{"formula": "La2BiF2Cl", "sg": "P4mm", "xc": "HSE06", "computed minimum direct band gap [eV]": 0.596}
{"formula": "PbTiO3", "sg": "R3m", "xc": "PBEsol", "average volume per atom [Å^3/atom]": 12, "experimental value": "PbTiO3 (P4mm): volume = 12.62 Å³/atom (298 K, diffraction)"}
{"formula": "TaSiC2", "sg": "Pm", "case": "+2% biaxial strain in the (001) plane", "xc": "LDA", "N(E) within ~0.4 eV of EF [states/eV per atom]": 0.288, "half-trace of the in-plane stress tensor (compression negative) [GPa]": 7.672}
{"formula": "SrVBi2", "sg": "I4/mmm", "xc": "PBEsol", "heat of formation [eV per atom]": -0.2}